C4O2S4 (P21/c): calculated and measured properties

### Volume
| source | value | notes |
|---|---|---|
| r2SCAN+D3(BJ) | 16.67 Å³/atom | calculated |
| MACE-MPA-0+D3(BJ) (machine-learned potential) | 17.4 Å³/atom | calculated |
| r2SCAN+D3(BJ)-ATM | 16.89 Å³/atom | calculated |
| HSE06+D3 | 17.99 Å³/atom | calculated |
| rVV10 | 16.49 Å³/atom | calculated |
| PET-OMat-S+D3(BJ) (machine-learned potential) | 17.66 Å³/atom | calculated |
| r2SCAN+D4 | 16.82 Å³/atom | calculated |
| r2SCAN+rVV10 | 16.37 Å³/atom | calculated |
| experiment | 17.27 Å³/atom | 293 K, diffraction |